Computed values

Within HSEsol, Cu2SiH2S4 (Fmm2) is found to have a V/N of 16 Å³ per atom.
Within r²SCAN, CaAg2GeS4 (Pmn2_1, no. 31) is found to have a calculated minimum direct band gap of 1.94 eV.
Within r²SCAN, EuRh3B2H2 (Cmmm, no. 65) is found to have a largest local moment of 6.40 μB, a net magnetization of 0.92 T, an absolute spin polarisation at the Fermi level of 38 % and a min(E_non-FM) − E_FM of 5 meV per magnetic atom.
Si3H2 (Pmna, no. 53) was studied in GGA-PBE, where its theoretical density equals 1.53 g/cm³, its decomposition energy ΔE_d (compound minus competing phases) equals 16 meV per atom and its atomization energy per atom equals 3.63 eV per atom.
AuGaO2 (P63/mmc) was studied in HSE, where its magnetic moment equals 0.0 Bohr magnetons per atom.
The (111) facet of ZrPd (Cmcm, no. 63) was studied in r²SCAN, where its E_vac − E_F equals 3.9 eV.
Within HSE, NaLaTe4 (P4/nbm, no. 125) is found to have a calculated minimum direct band gap of 1.71 eV.
Mn7ZrO12 (Immm) was studied in r²SCAN, where its theoretical density equals 5.51 g/cm³, its decomposition energy ΔE_d (compound minus competing phases) equals 148 meV per atom, its atomization energy per atom equals 5.30 eV per atom and its density of states at the Fermi energy equals 0.13 per eV per atom.
Within r²SCAN, Tl2HfSe3 (P2_1/m, no. 11) is found to have a rigidity modulus of 15 GPa and a modulus of elasticity of 39 GPa.
Li4Mg2Os2O9 (C2/m, no. 12) was studied in r²SCAN, where its magnetic moment equals 0.0 Bohr magnetons per atom.
Within GGA-PBE, TbOsB2 (Pnma, no. 62) (remark: 4f moments left out) is found to have a magnetic moment of 0.0 Bohr magnetons per atom.
PrSF (P4/nmm, no. 129) was studied in GGA-PBE, where its V/N equals 19 Å³ per atom. As measured, it has a volume of 18.13 Å³/atom (diffraction).
HfONH (Pnma, no. 62) was studied in r²SCAN+D4, where its calculated E_g equals 3.4 eV.
Within r²SCAN, LaTiBO5 (P3_1, no. 144) is found to have an E_f of -3.3 eV per atom.
Within r²SCAN, NaMgPtH6 (F-43m, no. 216) is found to have a V/N of 9 Å³ per atom.
NaTa3N5 (Cmcm, no. 63) was studied in GGA-PBE, where its E_f equals -0.9 eV per atom.
Ti2Mn3Ge3O (P6_3/mcm, no. 193) (double counting: fixed, kelvin: 600) was studied in PBEsol+DMFT at 600 K with a fixed double counting, paramagnetic, where its DMFT gap in the paramagnetic phase equals 0.0 eV, its DMFT long-time local moment along one axis in the paramagnetic state, maximum over sites equals 3.8 μB and its maximum root-mean-square z component of the instantaneous local moment in DMFT equals 3.90 μB.
Sr5Cr4O9 (Amm2, no. 38) was studied in r²SCAN+U, where its magnetic moment equals 0.0 Bohr magnetons per atom.
Within GGA-PBE, PbVOF5 (I4) is found to have a magnetic moment of 0.0 Bohr magnetons per atom.
K2PdI2Br4 (Imm2, no. 44) was studied in r²SCAN+rVV10, where its E_f equals -1.0 eV per atom.
Within HSE, Cs2AgRhCl6 (P-3m1, no. 164) is found to have a calculated E_g of 2.8 eV.
LuMgV2O6 (P2_1, no. 4) was studied in r²SCAN+U fit to orders, Monte Carlo, where its Curie temperature from exchange parameters fitted to energies of magnetic configurations equals 110 K.
Eu3Cu2P2N (R-3m, no. 166) was studied in r²SCAN, where its largest local moment equals 6.73 μB, its net magnetization equals 1.57 T, its absolute spin polarisation at the Fermi level equals 91 % and its min(E_non-FM) − E_FM equals 16 meV per magnetic atom.
ScNiSn (Pnma, no. 62) was studied in GGA-PBE, where its calculated E_g equals 0.0 eV.